First-principles data

According to PBEsol, CaCNP in R3m has a heat of formation of -0.4 eV/atom.
At the PBE level, N3TaW2 in Immm (remark: doubtful: it includes the strain energy of another functional's geometry) shows a heat of formation of -0.3 eV/atom.
At the PBEsol+SOC level, AgBr6Cs2Y in P4/mmm (P4/mmm order with 67% unlike pairs) (remark: doubtful: it includes the strain energy of another functional's geometry) shows an energy relative to the Fm-3m ordering of 24.64 meV atom⁻¹.
At the PBE+D3(BJ) level, S4Se2Sn2Ti in P-3m1 (+0.8% biaxial strain in the (0001) plane) shows a perpendicular strain ε⊥ along the (0001) normal of -0.587 %.
At the LDA level, N2TiZr in C2/m (R-3m order) shows a calculated bandgap of 0.0 eV.
According to PBE+SOC, HgTi3 in Pm-3m (remark: doubtful) has an average vF of 2.338 10⁵ m/s.
According to r2SCAN, Cu2O3Sr in Cmmm (-2.4% biaxial strain in the (010) plane) has a mean density of states in a window of roughly ±0.2 eV centred on EF of 0.313 states/eV per atom, an E_strain of 9.420 meV atom⁻¹ and a mean in-plane stress σ∥ (positive = tensile) of -4.696 GPa.
According to PBE, C2N4Nb5Ta in C2/m has a heat of formation of -0.9 eV/atom.
At the PBEsol+SOC level, B2 AlSc shows a calculated bandgap of 0.0 eV.
At the r2SCAN+D3(BJ) level, Cu2LaSi2 in I4/mmm (+4.5% uniaxial strain along [110]) shows a mean density of states in a window of roughly ±0.2 eV centred on EF of 0.280 states/eV per atom.
According to SCAN, RhCuAl2 in Fm-3m has a mean density of states in a window of roughly ±0.2 eV centred on EF of 0.343 states/eV per atom and an average vF of 8.781 10⁵ m/s.
At the PBE+D3(BJ) level, BeSeTeZn in Pmm2 (+1.2% biaxial strain in the (100) plane) shows an E_strain of 1.255 meV atom⁻¹ and a mean in-plane stress σ∥ (positive = tensile) of 0.807 GPa.
According to PBE, CGaSc3 in Pm-3m has an incompressibility of 101 GPa.
According to r2SCAN+D3(BJ), fluorite CdF2 in Fm-3m (on the lattice of CaF2) (remark: doubtful) has a wavenumber of the lowest-lying optical phonon at the Brillouin zone centre (negative if imaginary) of 219.1 cm⁻¹.
According to HSE06@PBE, calcite-type zinc(II) carbonate (-1.5% biaxial strain in the (10-10) plane) has a calculated bandgap of 5.7 eV.
According to GFN1-xTB (tight binding), B4N3P in Cm has a volume per atom of 7 Å³/atom.
According to rev-vdW-DF2, C15 Al2Ca has a mean density of states in a window of roughly ±0.2 eV centred on EF of 0.474 states/eV per atom, a VRH shear modulus G of 40.70 GPa, a Young's modulus (Voigt–Reuss–Hill average) of 97.00 GPa, an elastic constant C11 of 106.1 GPa, an elastic constant C12 of 25.61 GPa and an elastic constant C44 of 41.01 GPa. In the lab, Al2Ca (Fd-3m) shows a Young's modulus of 85.5 GPa (nanoindentation) and a C11 of 97 GPa.
At the PBEsol level, Fe3Au in Pm-3m shows an elastic constant C44 of 122.0 GPa, a highest spin moment of any atom of 2.533 μB, a ν (Hill average) of 0.326, a polycrystalline P-wave velocity of 5.092 km s⁻¹, a transverse wave speed cT in a polycrystalline solid of 2.586 km s⁻¹ and an elastic Debye temperature θD of 369.9 K.
At the LDA level, BiSbTe3 in R3m (at 8 GPa) (remark: doubtful: it relaxed to a cell whose proportions differ from the given one's by over 8%) shows a volume per atom of 28 Å³/atom.
According to r2SCAN, rock-salt magnesium selenide in Fm-3m has a ν (Hill average) of 0.226, a polycrystalline P-wave velocity of 5.501 km s⁻¹, a transverse wave speed cT in a polycrystalline solid of 3.274 km s⁻¹ and an elastic Debye temperature θD of 395.0 K.
According to SevenNet-0 (machine-learned potential), AgAs2CuS2 in Pmn21 (-3% biaxial strain in the (010) plane) has an E_strain of 6.701 meV atom⁻¹ and a mean in-plane stress σ∥ (positive = tensile) of -1.658 GPa.
According to r2SCAN, AgCo2Ir in Pmm2 has a total magnetic moment per atom of 1.2 μB/atom.
At the optB88-vdW level, La2NiO6Si in P4/mmm (remark: not the ground state) shows a mean density of states in a window of roughly ±0.2 eV centred on EF of 0.158 states/eV per atom, a spin polarization near the Fermi level of -56.56 % and a highest spin moment of any atom of 0.428 μB.
According to SevenNet-l3i5 (machine-learned potential), InPb2NbO6 in P4/mmm has a wavenumber of the lowest-lying optical phonon at the Brillouin zone centre (negative if imaginary) of -240.2 cm⁻¹.